formula; space group; case; measured; method; remark; atomic volume [Å^3/atom]
Ca2BiInS5; Cmc21; -; -; DFT-PBEsol; -; 22.7
monoclinic Ag4SiGeS6; Cm; -; -; DFT-r2SCAN; -; 21.7
monoclinic CsNa2TlCl4; P2/m; -; -; DFT-HSE06; -; 30.0
monoclinic SbNTe; P21/c; -; -; sX-LDA; doubtful: the cell isn't fully relaxed; 32.8
brannerite-type MnV2O6; C2/m; -; volume 11.39 Å³/atom (diffraction); DFT-r2SCAN; -; 11.2
tetragonal Mg2SnSiAs4; I-4; -; -; LAK; -; 26.2
orthorhombic Ti3N4; Pnma; -; -; PET-MAD-S 1.6+D3(BJ) (machine-learned potential); -; 9.9
monoclinic SrCaO4; C2; -; -; PET-MAD-S 1.6 (machine-learned potential); -; 13.9
rhombohedral BaNi3; R-3m; -; -; DFT-r2SCAN; -; 19.2
tetragonal AuCu3Zn4; P4/mmm; -; -; DFT-r2SCAN; -; 13.3
MgSnO3; R3c; -; -; DFT-PBEsol; -; 11.2
orthorhombic SnSiGe2; Pmm2; at a pressure of 4.5 GPa; -; DFT-HSE06; -; 23.5
tetragonal Au2BrI; P-421m; -0.5% [110] uniaxial strain; -; PET-MAD-S 1.6+D3(BJ) (machine-learned potential); -; 29.4
tetragonal AgCu; P4/mmm; -; -; DFT-r2SCAN; -; 14.4
trigonal TiRuCN; P-3m1; -; -; DFT-r2SCAN; -; 10.1
rhombohedral Ca2HgI4; R-3m; -; -; rVV10; -; 40.3